{"formula": "orthorhombic intermetallic Ta5Cu", "sg": "Cmmm", "xc": "EAM (force field)", "remark": "without LO-TO splitting", "top optical phonon [cm-1]": 176}
{"formula": "trigonal chromium cadmium indium fluoride CrCdInF6", "sg": "P312", "xc": "hybrid DFT (HSE06)", "remark": "without LO-TO splitting", "top optical phonon [cm-1]": 510}
{"formula": "Sr2Sc2O5", "sg": "P4/mmm", "xc": "BLYP", "remark": "without LO-TO splitting", "top optical phonon [cm-1]": 733}
{"formula": "monoclinic copper niobium oxide CuNbO3", "sg": "C2/m", "case": "(001) in-plane biaxial strain of +2%", "xc": "DFT (r2SCAN)", "remark": "without LO-TO splitting", "top optical phonon [cm-1]": 889}
{"formula": "tetragonal intermetallic ZrAgGa2", "sg": "P4/mmm", "case": "(001) in-plane biaxial strain of +3%", "xc": "SOGGA", "remark": "without LO-TO splitting", "top optical phonon [cm-1]": 220}
{"formula": "monoclinic Zn5MgS2Se4", "sg": "Cm", "case": "-1.5% strain along [001], no Poisson relaxation", "xc": "DFT-PBEsol", "remark": "without LO-TO splitting", "top optical phonon [cm-1]": 357}
{"formula": "tetragonal intermetallic HfAg5", "sg": "P4/mmm", "xc": "HISS", "remark": "without LO-TO splitting", "top optical phonon [cm-1]": 156}
{"formula": "tetragonal intermetallic Hg4Ag3", "sg": "I4/mmm", "xc": "DFT-PBEsol", "remark": "without LO-TO splitting", "top optical phonon [cm-1]": 144}
{"formula": "tetragonal barium iridium rhodium boride BaIrRhB2", "sg": "I-4m2", "xc": "PET-OMat-S (machine-learned potential)", "remark": "without LO-TO splitting", "top optical phonon [cm-1]": 560}
{"formula": "orthorhombic LaMgNO", "sg": "Pmc21", "xc": "SevenNet-0 (machine-learned potential)", "remark": "without LO-TO splitting", "top optical phonon [cm-1]": 485}
{"formula": "Sr2CaPbTe4", "sg": "P2/m", "case": "+1.5% uniaxial strain along [001]", "xc": "BEEF-vdW", "remark": "without LO-TO splitting", "top optical phonon [cm-1]": 164}
{"formula": "cubic cesium tantalum fluoride CsTaF6", "sg": "Fm-3m", "xc": "PBEsol+D3(BJ)-ATM", "remark": "without LO-TO splitting", "top optical phonon [cm-1]": 683}
{"formula": "rhombohedral intermetallic CoPt3Al4", "sg": "R3", "case": "under 3 GPa", "xc": "PET-OMat-S (machine-learned potential)", "remark": "without LO-TO splitting", "top optical phonon [cm-1]": 371}
{"formula": "tetragonal sodium copper niobium sulfide Na2CuNbS4", "sg": "I-42m", "xc": "DFT (r2SCAN)", "remark": "without LO-TO splitting", "top optical phonon [cm-1]": 412}
{"formula": "triclinic In2Hg2Cu2TeS5", "sg": "P1", "xc": "DFT (r2SCAN)", "remark": "without LO-TO splitting", "top optical phonon [cm-1]": 313}
{"formula": "cinnabar-type CdTe", "case": "+1% strain along [1-100], no Poisson relaxation", "lab value": "unstrained CdTe (F-43m): highest zone-centre phonon 141 cm⁻¹ (Raman scattering)", "xc": "PET-MAD-S 1.6+D3(BJ) (machine-learned potential)", "remark": "without LO-TO splitting", "top optical phonon [cm-1]": 163}
{"formula": "cubic intermetallic Nb6AlBi", "sg": "Pm-3", "xc": "DFT (r2SCAN)", "remark": "without LO-TO splitting", "top optical phonon [cm-1]": 268}
{"formula": "trigonal Zr2S2SeTe", "sg": "P3m1", "xc": "DFT (LDA)", "remark": "without LO-TO splitting", "top optical phonon [cm-1]": 324}
{"formula": "SnSSe", "sg": "P21/m", "xc": "rev-vdW-DF2", "remark": "without LO-TO splitting", "top optical phonon [cm-1]": 285}
{"formula": "rhombohedral AlGa4As3Sb2", "sg": "R3m", "case": "biaxially strained by +2.4% in the (10-10) plane, cell otherwise fixed", "xc": "DFT (r2SCAN)", "remark": "without LO-TO splitting", "top optical phonon [cm-1]": 344}
{"formula": "tetragonal cobalt aluminum germanide Co2AlGe", "sg": "P4/mmm", "xc": "hybrid DFT (HSE06)", "remark": "without LO-TO splitting", "top optical phonon [cm-1]": 344}
{"formula": "LuCo4Ga", "sg": "F-43m", "xc": "SevenNet-0 (machine-learned potential)", "remark": "without LO-TO splitting", "top optical phonon [cm-1]": 321}
{"formula": "rhombohedral indium aluminum antimonide InAlSb2", "sg": "R3m", "xc": "SevenNet-0 (machine-learned potential)", "remark": "without LO-TO splitting", "top optical phonon [cm-1]": 269}
{"formula": "AlB2-type CrB2", "case": "(11-20) in-plane biaxial strain of +2.25%", "xc": "MACE-MPA-0 (machine-learned potential)", "remark": "without LO-TO splitting", "top optical phonon [cm-1]": 904}
{"formula": "tetragonal Al4NP2Bi", "sg": "P-4m2", "xc": "hybrid DFT (HSE06)", "remark": "without LO-TO splitting", "top optical phonon [cm-1]": 495}
{"formula": "cubic intermetallic TiCr2Mn", "sg": "F-43m", "xc": "optB88-vdW", "remark": "without LO-TO splitting", "top optical phonon [cm-1]": 315}
{"formula": "cubic intermetallic MgLaCuZn", "sg": "F-43m", "xc": "SevenNet-l3i5 (machine-learned potential)", "remark": "without LO-TO splitting", "top optical phonon [cm-1]": 184}
{"formula": "tetragonal intermetallic ZnTl2", "sg": "I4/mcm", "xc": "DFT (r2SCAN)", "remark": "doubtful: it relaxed to a cell whose proportions differ from the given one's by over 8%; without LO-TO splitting", "top optical phonon [cm-1]": 206}
{"formula": "monoclinic francium gold copper selenide FrAu2CuSe2", "sg": "C2/m", "xc": "DFT (r2SCAN)", "remark": "without LO-TO splitting", "top optical phonon [cm-1]": 301}
{"formula": "tetragonal barium silver oxide BaAg2O2", "sg": "I41/amd", "xc": "hybrid DFT (HSE06)", "remark": "without LO-TO splitting", "top optical phonon [cm-1]": 518}
{"formula": "monoclinic Nb4C2SeSTe2", "sg": "Cm", "case": "(100) in-plane biaxial strain of +1%", "xc": "rVV10", "remark": "without LO-TO splitting", "top optical phonon [cm-1]": 547}
{"formula": "Mg2Sc6O", "sg": "Fm-3m", "xc": "DFT-PBEsol", "remark": "without LO-TO splitting", "top optical phonon [cm-1]": 380}